Calculated properties

Calculations on Fe5Co2Pt2Ni(110) (space group P4mm) (5.7 Å thick film) with r2SCAN yield a work function of 4.9 eV.
With r2SCAN, we obtain for a neutral Ga-on-Mn antisite defect (GaMn) in MnCo4Ga3 (space group Pmmm) (calculated in a cell of 32 atoms) (remark: doubtful) a density of states within about 0.4 eV of the Fermi level of 0.453 states/eV per atom, a spin polarisation near the Fermi level of 28.46 %, a net spin moment of the cell of 16.04 μB and a largest spin moment on one atom of 3.457 μB.
With r2SCAN, we obtain for Sc6SnGeS4 (space group C2/m) a volume of 19 Å³ per atom.
With PET-OMAD-S (machine-learned potential), we obtain for LiAuC2 (space group P-6m2) a shear modulus (Hill average) of 25.30 GPa, a Young's modulus (Hill average) of 65.93 GPa, an elastic constant C11 of 33.26 GPa, an elastic constant C12 of 21.15 GPa, an elastic constant C13 of 4.16 GPa and an elastic constant C33 of 640.2 GPa.
Calculations on V2Ru(10-11) (space group P-3m1) (10.7 Å thick film) with optB86b-vdW yield a work function of 4.2 eV.
With PBEsol, we obtain for NaGdSe2(11-20) (space group R-3m) (8.3 Å thick film) an ionization potential of 4.8 eV.
With HSE06, we obtain for AgMnO2(010) (space group C2/m) (8.6 Å thick film) (remark: not the ground state) a theoretical band gap of 1.9 eV. In experiments on bulk AgMnO2 (C2/m), the band gap is 1.43 eV (powder, indirect optical transition).
Calculations on a Ga-for-Ge substitution (GaGe) (site 2 of 3) in TiGe3O8 (space group Pmmm) (1/9 substitution) with HSE06 yield a theoretical widest gap near the Fermi level of 2.863 eV and a theoretical gap between filled and empty levels of 0.000 eV.
With PBEsol, we obtain for PtCu2(001) (space group I41/amd) (22.3 Å thick film) a density of states within about 0.2 eV of the Fermi level of 0.505 states/eV per atom.
Calculations on Cd4ZnS3Se2 (space group Cm) with HSE06 yield a volume of 26 Å³ per atom.
With HISS, we obtain for ThSi2-type YSi2(110) (5.5 Å thick film) a work function of 3.9 eV. When YSi2 (phase not stated) is measured, the work function is 3 eV.
With r2SCAN, we obtain for CsHgInCl6(11-20) (space group P312) (13.5 Å thick film) a surface energy of 0.1 J/m².
With GAM, we obtain for a Ga-for-Au substitution (GaAu) in LaAu2ZnAl2 (space group C2/m) (1/8 substitution) a density of states within about 0.4 eV of the Fermi level of 0.484 states/eV per atom.
With LDA, we obtain for a S-for-O substitution (SO) in a sheet of Ge2O3 (1/18 substitution) (remark: doubtful) an electron affinity of 2.8 eV.
With PBEsol, we obtain for HfNi8 (space group I4/mmm) a transverse speed of sound in a polycrystal of 2.888 km/s and an elastic Debye temperature of 429.0 K.
With r²SCAN-L, we obtain for Pt3S2O2 (space group P4232) (remark: doubtful) a density of states within about 0.4 eV of the Fermi level of 0.920 states/eV per atom.
With PBEsol, we obtain for a neutral Ti-on-In antisite defect (TiIn) in Ti3In (space group Pm-3n) (In-rich case, periodic cell with 32 atoms) a defect formation energy of 1.1 eV.
With rVV10, we obtain for a sheet of ZrSn4S10 (space group C2/m) (1 layer) a theoretical smallest direct gap of 1.240 eV.
With r2SCAN, we obtain for Rb6TeSF2 (space group Fm-3m) (remark: doubtful: the cell and its end members may not have kept one structure) an energy of mixing from Rb3TeF and Rb3SF in the Pm-3m structure of 8.350 meV/atom.
Calculations on a Ru-for-Rh substitution (RuRh) in RhAsS (space group Pca21) (1/8 substitution) with r2SCAN yield a substitution energy of 1.2 eV.
Calculations on Sc2NbZn (space group P4/mmm) with SevenNet-l3i5 (machine-learned potential) yield an elastic constant C44 of 31.13 GPa, a Poisson's ratio (Hill average) of 0.396, a longitudinal speed of sound in a polycrystal of 4.460 km/s, a transverse speed of sound in a polycrystal of 1.851 km/s and an elastic Debye temperature of 229.9 K.
With MACE-MPA-0 (machine-learned potential), we obtain for a neutral Si-on-Ge antisite defect (SiGe) in HfGe2SiO8 (space group C2/m) (24-atom simulation cell, with respect to the elemental phases) a defect formation energy of -2.6 eV.
With HSE06+D3, we obtain for SbAs3Se6 (space group Pmc21) an energy of mixing from Sb2Se3 and As2Se3 in the Pnma structure of 8.786 meV/atom.
With r2SCAN, we obtain for a neutral Si-site vacancy (VSi) in ZrRu2Si2 (space group I4/mmm) (calculated in a cell of 25 atoms) a mean outward shift of the defect site's first shell of neighbours of -0.468 Å and a largest shift of a host atom of 1.134 Å.
With PBEsol, we obtain for a Sr-for-K substitution (SrK) in KAuCdSe2 (space group P-1) (1/6 substitution) a lattice constant a of 5.253 Å, a lattice constant b of 7.225 Å, a lattice constant c of 7.495 Å, a mean distance from the doped site to its 6 nearest neighbours of 3.173 Å and a change in volume per atom of -2.597 %.
Calculations on Zr3Ti2Ag (space group P4/mmm) with HSE06 yield a theoretical band gap of 0.0 eV.
Calculations on ordered W0.75Mo0.25(100) (space group I4/mmm) (11.1 Å thick film) with HSE06 yield a work function of 4.8 eV.
Calculations on Cs3PSeS2 (space group Cm) with SCAN+rVV10 yield a theoretical band gap of 2.6 eV.
With PET-MAD-S 1.6+D3(BJ) (machine-learned potential), we obtain for Al2Ga4AsP5 (space group P1) a volume of 20 Å³ per atom.
Calculations on Hf3Cu4Ge2 (space group P-62m) with LDA yield a theoretical band gap of 0.0 eV.
Calculations on a sheet of SnAt2 (space group P63mc) (1 layer) with r²SCAN+rVV10 yield an energy of formation of -0.6 eV per atom.
With r2SCAN, we obtain for W2Rh3Zn (space group P4/mmm) a lattice constant a of 2.784 Å and a lattice constant c of 11.00 Å.